Computed values

At the DFT-PBEsol level, Ti3HfO8 (C222) (remark: doubtful) shows a harmonic average of the effective mass of holes over crystal directions of 2.381 m_0. According to rSCAN, zinc-blende CdS (F-43m) (remark: without LO-TO splitting) has a top zone-centre optical mode of 229 cm⁻¹. Experiment gives CdS (F-43m) a highest zone-centre phonon of 246 cm⁻¹ (film, 4.1 nm, 100 K, in situ resonant Raman). At the DFT-r2SCAN level, Li4AlGa3O8 (P1) shows an a of 4.979 angstrom, a unit-cell edge length b of 5.368 angstrom, a unit-cell edge length c of 6.332 angstrom, a density of 3.845 g/cm³, an average nearest-neighbor distance of 1.853 angstrom and a shortest Al–neighbor distance in the first coordination shell of 1.766 angstrom. According to DFT-PBEsol, NbTaN2 (Imm2) has an a of 2.930 angstrom, a unit-cell edge length b of 5.730 angstrom, a unit-cell edge length c of 5.074 angstrom, a density of 11.77 g/cm³, an average nearest-neighbor distance of 2.215 angstrom and a shortest N–neighbor distance in the first coordination shell of 2.215 angstrom. According to GW (G0W0 from PBE), TiHfS4 (P3m1) has a calculated minimum direct energy gap of 1.556 eV. At the DFT-PBE level, Al3GaTi4 (Pmmm) ((010) biaxial strain, ε = +0.5%) shows an average volume per atom of 16 Å3/atom. At the MACE-MPA-0 (machine-learned potential) level, AlGaCO (P3m1) (uniaxial strain ∥ [0001]: +2.4%) (remark: doubtful: it relaxed to a cell whose proportions differ from the given one's by over 8%) shows an average volume per atom of 12 Å3/atom. At the MS2 level, AgPd2Ti (Fm-3m) shows a N(E) within ~0.2 eV of EF of 0.865 states/eV per atom and a mean magnitude of the group velocity on the Fermi surface of 3.960 10⁵ m/s. At the PET-OMAD-S (machine-learned potential) level, AlGa5N6 (P3m1) ((0001) biaxial strain, ε = +0.8%) shows an average volume per atom of 11 Å3/atom. According to DFT-r2SCAN, a sheet of HfZrSe4 has a harmonic average of the effective mass of holes over crystal directions of 0.199 m_0. According to PBE0, Ni3SO6 (R3) has a maximum local spin moment of 1.693 μ_B. At the DFT-PBE level, CoRu2 (P-3m1) shows a calculated E_gap of 0.0 eV. At the PBE+D3(BJ) level, SnK2Br6 (P4/mnc) (remark: doubtful: it includes the strain energy of another functional's geometry) shows a ΔEf of -1.4 eV atom⁻¹. When SnK2Br6 (phase not stated) is measured, the formation enthalpy is -1218 kJ/mol (298 K). At the PBE+U level, MgFe3Cr8O16 (P-4m2) shows an a of 6.020 angstrom and a unit-cell edge length c of 8.553 angstrom. At the DFT-PBE level, 2H delafossite AlCuO2 ((0001) biaxial strain, ε = -3.6%) shows an average volume per atom of 10 Å3/atom. Experimentally, unstrained AlCuO2 (P63/mmc) has a volume of 9.99 Å³/atom (diffraction). At the DFT-PBE level, Ni8CN (Fm-3m) shows a N(E) within ~0.2 eV of EF of 1.586 states/eV per atom, a near-EF spin polarization of -45.23 % and a maximum local spin moment of 0.689 μ_B. At the DFT-PBEsol level, NiCo2Pd3Si3 (Pm) shows an average Co-site bond length (first coordination sphere) of 2.592 angstrom. At the EAM (force field) level, Cu4PtNi2Al (R-3m) (at 3 GPa) shows an average volume per atom of 12 Å3/atom. According to SevenNet-l3i5 (machine-learned potential), In3NPAs (P3m1) has an elastic modulus C44 of 24.43 GPa, a Poisson's ratio (Voigt–Reuss–Hill average) of 0.312, a longitudinal wave velocity of the polycrystalline aggregate of 4.231 km s⁻¹, an aggregate shear-wave velocity VS of 2.209 km s⁻¹ and a Debye temperature from elastic constants of 256.4 K. At the DFT (LDA) level, NbW3Se8 (Pmm2) (-1% biaxial strain in the (010) plane) shows a calculated E_gap of 0.0 eV. According to DFT (LDA), CoPSe3 (R-3) (at 4 GPa) has a N(E) within ~0.2 eV of EF of 0.381 states/eV per atom. According to DFT (LDA), In2Ni (Fm-3m) has a lowest Γ-point phonon frequency excluding acoustic modes (imaginary reported as negative) of 146.2 cm⁻¹. At the DFT-PBE level, Ti2PbSrO6 (I-42m) ((110) biaxial strain, ε = +0.75%) shows a strain perpendicular to the (110) plane of -0.563 %. According to GLLB-SC, Ti2ZrPb3O9 (Pmm2) ((001) biaxial strain, ε = +1%) (remark: doubtful) has a harmonic average of the effective mass of holes over crystal directions of 0.637 m_0.